Calculated properties

Within vdW-DF-cx, CMo3NNb [#44] is found to have a computed band-gap energy of 0.00 eV.
Within HSE06, CsNCO [R3m] is found to have a computed band-gap energy of 5.49 eV.
CaLaNiCu [Amm2] was studied in HSE12s, where its computed band-gap energy equals 0.00 eV.
1T-HfS2 [P-3m1] (+0.75% uniaxial strain along [11-20]) was studied in r²SCAN+D3(BJ), where its computed band-gap energy equals 1.37 eV. Experimentally, unstrained HfS2 (1T, CdI2-type, P-3m1) has a band gap of 1.99 eV (300 K, optical absorption).